DFT results

Calculations on VTiBa2O6 [P4/mmm] with DFT (PBE) yield a lattice constant a of 5.649 Å, a lattice constant c of 3.982 Å, a density of 6.135 g/cm³ and a mean distance to the nearest neighbour of 2.148 Å.
With DFT (PBE), we obtain for hafnium titanate [P2/c] a lattice constant a of 4.785 Å, a lattice constant b of 5.621 Å, a lattice constant c of 5.082 Å, a density of 7.061 g/cm³, a mean distance to the nearest neighbour of 1.941 Å and a β of the conventional cell of 92.45 °. In experiments on HfTiO4 (Pbcn), the density is 7.21 g/cm³.
Calculations on β-PbO2 [P42/mnm] (-1% uniaxial strain along [001]) with DFT (PBE) yield a lattice constant a of 5.108 Å, a lattice constant c of 3.409 Å, a density of 8.932 g/cm³, a mean distance to the nearest neighbour of 2.198 Å, a shortest distance from O to its first shell of neighbours of 2.198 Å and a longest distance from O to its first shell of neighbours of 2.224 Å. Experimentally, unstrained PbO2 (plattnerite, rutile type, P42/mnm) has a density of 9.56 g/cm³. Experimentally, unstrained PbO2 (rutile, P42/mnm) has a = 4.946, c = 3.379 Å.
Calculations on Ni2Pd [P6_3/mmc] with DFT (PBE) yield a lattice constant a of 4.196 Å, a lattice constant c of 5.030 Å, a density of 9.691 g/cm³ and a mean distance to the nearest neighbour of 2.453 Å.
Calculations on NiPbK2As2 [Cmce] with DFT (PBE) yield a lattice constant a of 13.23 Å, a lattice constant b of 14.95 Å and a lattice constant c of 6.908 Å.
Calculations on Ni9Fe12V2B6 [Fm-3m] with DFT (PBE) yield a lattice constant a of 10.48 Å.
Calculations on HfPbO2S [P4/mmm] with DFT (LDA) yield a lattice constant a of 4.047 Å, a lattice constant c of 5.051 Å, a density of 9.028 g/cm³, a mean distance to the nearest neighbour of 2.291 Å, a shortest distance from Pb to its first shell of neighbours of 2.861 Å and a longest distance from Pb to its first shell of neighbours of 3.236 Å.
With DFT (PBE), we obtain for ZnHgS2 [P3m1] a lattice constant a of 4.023 Å, a lattice constant c of 20.08 Å, a density of 5.841 g/cm³, a mean distance to the nearest neighbour of 2.442 Å, a shortest distance from S to its first shell of neighbours of 2.349 Å and a longest distance from S to its first shell of neighbours of 2.563 Å.
Calculations on GaZn4Ni5 [P4/m] with DFT (PBE) yield a lattice constant a of 6.628 Å, a lattice constant c of 2.777 Å, a density of 8.504 g/cm³ and a mean distance to the nearest neighbour of 2.495 Å.
Calculations on Ga5P2As2Sb [I-4m2] with DFT (PBEsol) yield a lattice constant a of 4.008 Å, a lattice constant c of 28.23 Å, a density of 4.998 g/cm³ and a mean distance to the nearest neighbour of 2.433 Å.
Calculations on Fe10V2Er [Immm] with DFT (PBE) yield a lattice constant a of 4.673 Å, a lattice constant b of 8.395 Å and a lattice constant c of 8.475 Å.
With DFT (LDA), we obtain for Al3GaN4 [P3m1] (+1.6% uniaxial strain parallel to [0001]) a lattice constant a of 3.100 Å, a lattice constant c of 10.17 Å, a density of 4.054 g/cm³, a mean distance to the nearest neighbour of 1.895 Å, a shortest distance from Al to its first shell of neighbours of 1.888 Å and a longest distance from Al to its first shell of neighbours of 1.903 Å.
Calculations on NdYO3 [P3m1] (pressure: 8 GPa) with DFT (PBE) yield a lattice constant a of 3.693 Å, a lattice constant c of 5.817 Å, a density of 6.795 g/cm³, a mean distance to the nearest neighbour of 2.291 Å, a shortest distance from Y to its first shell of neighbours of 2.198 Å and a longest distance from Y to its first shell of neighbours of 2.250 Å.
Calculations on ZnMgO2 [P3m1] (under biaxial strain of +1.5% in the (0001) plane) with DFT (LDA) yield a lattice constant a of 3.278 Å, a lattice constant c of 19.90 Å, a density of 4.365 g/cm³, a mean distance to the nearest neighbour of 1.961 Å, a shortest distance from O to its first shell of neighbours of 1.952 Å and a longest distance from O to its first shell of neighbours of 1.981 Å.
Calculations on Ti3C2Si [P63/mmc] with DFT (PBE) yield a lattice constant a of 3.074 Å, a lattice constant c of 17.74 Å, a density of 4.477 g/cm³, a mean distance to the nearest neighbour of 2.211 Å, a shortest distance from Si to its first shell of neighbours of 2.706 Å and a longest distance from Si to its first shell of neighbours of 2.706 Å. As measured, it has a = 3.07, c = 17.67 Å and a density of 4.4 g/cm³.
With DFT (PBEsol), we obtain for RuOS [Pmn2_1] (under biaxial strain of +1.6% in the (001) plane) a lattice constant a of 3.372 Å, a lattice constant b of 5.277 Å, a lattice constant c of 4.097 Å, a density of 6.795 g/cm³, a mean distance to the nearest neighbour of 1.884 Å and a shortest distance from Ru to its first shell of neighbours of 2.183 Å.
Calculations on TiZrO4 [P-4m2] (at 4 GPa) with DFT (PBEsol) yield a lattice constant a of 3.465 Å, a lattice constant c of 5.089 Å, a density of 5.519 g/cm³, a mean distance to the nearest neighbour of 1.983 Å and a mean distance from the Ti site to its 8 nearest neighbours of 2.129 Å. In the lab, TiZrO4 (orthorhombic, Pbcn) at ambient pressure shows a density of 5.15 g/cm³ (theoretical density from unit cell).
With PBE+U, we obtain for Mn2PbRb3F9 [P4/mmm] a lattice constant a of 4.571 Å and a lattice constant c of 13.35 Å.
Calculations on Ge2SbGaTe5 [P3m1] with rev-vdW-DF2 yield a lattice constant a of 4.195 Å, a lattice constant c of 16.77 Å, a density of 6.336 g/cm³ and a mean distance to the nearest neighbour of 2.928 Å.
With DFT (PBEsol), we obtain for Pb3ZrO5 [I4/mcm] (at 6 GPa) a lattice constant a of 6.707 Å, a lattice constant c of 11.93 Å, a density of 9.811 g/cm³, a mean distance to the nearest neighbour of 2.173 Å, a shortest distance from Zr to its first shell of neighbours of 1.943 Å and a longest distance from Zr to its first shell of neighbours of 1.943 Å.
Calculations on paraelectric LN [R-3c] (pressure: 2.5 GPa) with DFT (PBEsol) yield a lattice constant a of 5.156 Å, a lattice constant c of 13.57 Å, a density of 4.715 g/cm³, a mean distance to the nearest neighbour of 1.952 Å, a shortest distance from O to its first shell of neighbours of 1.946 Å and a longest distance from O to its first shell of neighbours of 1.973 Å. Experiment gives LiNbO3 (R-3c) at ambient pressure a = 5.138, c = 13.499 Å (diffraction). Experiment gives LiNbO3 (point group 3m, R3c) at ambient pressure a density of 4.7 g/cm³ (single crystal).
Calculations on BiNbLi2O6 [R3] (under biaxial strain of +1.2% in the (0001) plane) with DFT (PBE) yield a lattice constant a of 5.469 Å, a lattice constant c of 14.54 Å, a density of 5.445 g/cm³, a mean distance to the nearest neighbour of 2.041 Å, a shortest distance from Li to its first shell of neighbours of 2.157 Å and a longest distance from Li to its first shell of neighbours of 2.319 Å.
With PBE+D3(BJ), we obtain for Bi4Te2Se [R-3m] (+1.6% uniaxial strain parallel to [1-100]) a lattice constant a of 4.436 Å, a lattice constant c of 40.60 Å, a density of 8.512 g/cm³, a mean distance to the nearest neighbour of 3.068 Å, a shortest distance from Bi to its first shell of neighbours of 3.049 Å and a longest distance from Bi to its first shell of neighbours of 3.104 Å.
Calculations on Hf2SiN4 [I-42d] with DFT (PBE) yield a lattice constant a of 7.259 Å, a lattice constant c of 6.609 Å, a density of 8.413 g/cm³, a mean distance to the nearest neighbour of 1.845 Å, a shortest distance from Si to its first shell of neighbours of 1.754 Å and a longest distance from Si to its first shell of neighbours of 1.754 Å.
With DFT (PBEsol), we obtain for a 2D sheet of CuTe2Cl a lattice constant a of 5.066 Å, a lattice constant b of 7.960 Å, a mean distance to the nearest neighbour of 2.404 Å and a height between the outermost atoms of 2.797 Å.
With DFT (PBEsol), we obtain for Cu3Ni [Cmmm] (under biaxial strain of -1.2% in the (100) plane) a lattice constant a of 5.075 Å, a lattice constant b of 6.927 Å, a lattice constant c of 2.482 Å, a density of 9.489 g/cm³, a mean distance to the nearest neighbour of 2.480 Å and a shortest distance from Cu to its first shell of neighbours of 2.480 Å.
With DFT (PBEsol), we obtain for ZrTiCu2 [Cm] (-0.5% uniaxial strain along [001]) a lattice constant a of 8.804 Å, a lattice constant b of 6.346 Å, a lattice constant c of 7.272 Å, a density of 7.218 g/cm³, a mean distance to the nearest neighbour of 2.616 Å and a shortest distance from Ti to its first shell of neighbours of 2.561 Å.
With rev-vdW-DF2, we obtain for Mo2STe3 [P-3m1] a lattice constant a of 3.439 Å, a lattice constant c of 27.34 Å, a density of 7.194 g/cm³ and a mean distance to the nearest neighbour of 2.632 Å.
With DFT (PBE), we obtain for Co12Er2P7 [P-6] a lattice constant a of 8.986 Å and a lattice constant c of 3.570 Å.
With DFT (PBEsol), we obtain for BaPbSn2O6 [P4/mmm] a lattice constant a of 4.102 Å, a lattice constant c of 8.196 Å, a density of 8.161 g/cm³ and a mean distance to the nearest neighbour of 2.215 Å.
Calculations on Co2RuNb [Pmm2] (+1% uniaxial strain parallel to [100]) with DFT (PBEsol) yield a lattice constant a of 3.722 Å, a lattice constant b of 3.672 Å, a lattice constant c of 10.99 Å, a density of 10.34 g/cm³, a mean distance to the nearest neighbour of 2.570 Å and a shortest distance from Nb to its first shell of neighbours of 2.531 Å.
Calculations on Hg2Zn3SeTe4 [Imm2] (-3% biaxial strain in the (001) plane) with DFT (LDA) yield a lattice constant a of 4.176 Å, a lattice constant b of 4.193 Å, a lattice constant c of 31.70 Å, a density of 7.101 g/cm³, a mean distance to the nearest neighbour of 2.595 Å and a shortest distance from Zn to its first shell of neighbours of 2.448 Å.